Calculated properties

La<sub>2</sub>Pd<sub>3</sub>AuSb<sub>4</sub> (P-4m2, #115) / DFT-r2SCAN / modulus of the gold nuclear quadrupole coupling e²Qq/h 83.9 MHz / highest Au NQR frequency 42.0 MHz
NiAuSi<sub>2</sub> (P-3m1, #164) / DFT-r2SCAN / V<sub>zz</sub> at the Au nucleus -30.9 ×10²¹ V/m² / Au-site field-gradient asymmetry parameter 0.00
SrLa3Au4 (P4/mmm), 197Au Mössbauer spectrum / DFT-r2SCAN / Mössbauer quadrupole splitting of gold 0.38 mm/s / V<sub>zz</sub> at the Au nucleus 3.41 ×10²¹ V/m² / Au-site field-gradient asymmetry parameter 0.59
Sr<sub>2</sub>GaNbO<sub>6</sub> (I4/m, #87), niobium-on-gallium antisite (NbGa) / r²SCAN with HSE06 band edges (remark: further charges may be stable) / FWHM at 300 K of the luminescence from hole capture by a centre of charge +1 0.64 eV
Ta<sub>4</sub>Rh<sub>5</sub>Ir<sub>4</sub> (I4/m, #87) / DFT-r2SCAN / modulus of the iridium nuclear quadrupole coupling e²Qq/h 92.2 MHz / highest Ir NQR frequency 50.3 MHz
YVO4 (I41/amd), on the r2SCAN structure / G0W0@r²SCAN, plus r²SCAN's shift by spin-orbit coupling / computed energy gap 4.97 eV [measured: band gap 3.8 eV (zircon, single crystal, optical absorption and reflectance)]
Sc<sub>6</sub>IrAg<sub>5</sub> (Cmmm, #65), 193Ir Mössbauer parameters / DFT-r2SCAN / Mössbauer quadrupole splitting of iridium -0.68 mm/s / V<sub>zz</sub> at the Ir nucleus -4.25 ×10²¹ V/m² / Ir-site field-gradient asymmetry parameter 0.45
cubic BaTe(100) grown on cubic PbS(111) / r²SCAN+rVV10 with HSE06 band edges (remark: this method missed its lab check) / conduction band offset of the film with respect to the substrate 1.06 eV
Cs<sub>3</sub>BAs<sub>2</sub> (C2/c, #15) / r²SCAN + SOC / intrinsic Seebeck coefficient along the direction of highest electrical conductivity at 900 K -1024 μV/K / undoped Seebeck coefficient along the second-best conducting direction at 900 K -1008 μV/K / S (undoped, third-best conducting axis, 900 K) -974 μV/K
D024 HfPd3 (P63/mmc), electrons / HSE06 + SOC / thermoelectric power at 900 K and a carrier density of 1e+21 cm⁻³ 8 μV/K
tetragonal cobalt monoselenide (P4/nmm, #129) / r²SCAN + SOC / magnetocrystalline anisotropy coefficient 0.94 MJ/m³ / magnetic anisotropy ΔE 0.21 meV per magnetic atom
ordered Ta<sub>0.5</sub>Nb<sub>0.5</sub>Ir (P4/mmm, #123) / DFT-r2SCAN / V<sub>zz</sub> at the Ta nucleus 0.40 ×10²¹ V/m² / modulus of the tantalum nuclear quadrupole coupling e²Qq/h 30.6 MHz / highest Ta NQR frequency 6.56 MHz / V<sub>zz</sub> at the Nb nucleus -0.25 ×10²¹ V/m²
Ba<sub>4</sub>Ga<sub>2</sub>O<sub>7</sub> (P2<sub>1</sub>/c, #14), substitutional chlorine on the oxygen site (ClO), site 4e at 0.01 0.66 0.18, in the growth that favours it most / r²SCAN with HSE06 band edges / defect formation enthalpy with the Fermi energy at midgap 0.75 eV
NaBaP3O9 (P212121), at 300 K / DFT-r2SCAN / mode-heat-capacity-weighted average anharmonic linewidth as a percentage of frequency 2.4
alpha-GeTe (R3m) / DFT-PBE / bulk modulus B<sub>0</sub> 32 GPa [measured: bulk modulus 49.9 GPa]
PbB<sub>4</sub>O<sub>7</sub> (lead tetraborate) (Pmn2<sub>1</sub>, #31), substitutional nitrogen on the oxygen site (NO), site 4b at 0.22 0.87 0.32, in the growth that favours it most / r²SCAN with HSE06 band edges / defect formation enthalpy with the Fermi energy at midgap 0.98 eV
cubic AlP(110) grown on cubic PbS(100) / r²SCAN+rVV10 with HSE06 band edges (remark: this method missed its lab check) / conduction band offset of the film with respect to the substrate 1.40 eV
AgCuAl2O4 (P-6m2) / r²SCAN + SOC (remark: The undoped crystal's own electrons and holes change the coefficient by 10 μV/K or more up to 10¹⁸ per cm³ at 900 K, and the second set's often at heavier doping and lower temperature too. Those values hang on the gap, and on giving electrons and holes the same relaxation time. r2SCAN usually makes a gap too narrow. HSE06 gives these bands a gap of 2.34 eV) / intrinsic carrier concentration n<sub>i</sub> at T = 600 K 2.2e+15 per cm³
Y<sub>6</sub>Ir<sub>2</sub>Te<sub>3</sub>Se (C2/m, #12) / r²SCAN+rVV10 / V<sub>zz</sub> at the Ir nucleus 11.3 ×10²¹ V/m² / Ir-site field-gradient asymmetry parameter 0.61 / modulus of the iridium nuclear quadrupole coupling e²Qq/h 222 MHz / highest Ir NQR frequency 118 MHz
MnSbO<sub>4</sub> (I4<sub>1</sub>md, #109) / r²SCAN+U / modulus of the antimony nuclear quadrupole coupling e²Qq/h 64.6 MHz / highest Sb NQR frequency 18.8 MHz
Ca<sub>3</sub>Pt<sub>6</sub>Si<sub>2</sub> (Im-3m, #229) / DFT-r2SCAN / formation energy per atom -1.00 eV per atom
Y<sub>2</sub>IrSi (P2<sub>1</sub>/m, #11) / DFT-r2SCAN / V<sub>zz</sub> at the Ir nucleus 31.0 ×10²¹ V/m² / Ir-site field-gradient asymmetry parameter 0.71 / modulus of the iridium nuclear quadrupole coupling e²Qq/h 612 MHz / highest Ir NQR frequency 331 MHz / Si-site field-gradient asymmetry parameter 0.26
MgMnIr<sub>2</sub> (P4/mmm, #123) / DFT-r2SCAN / V<sub>zz</sub> at the Mg nucleus 0.03 ×10²¹ V/m² / V<sub>zz</sub> at the Ir nucleus -5.75 ×10²¹ V/m²
Ba2BiAlS5 (Cmc21) / r²SCAN+rVV10 and r²SCAN / effective mass of the electron polaron 1.4 mₑ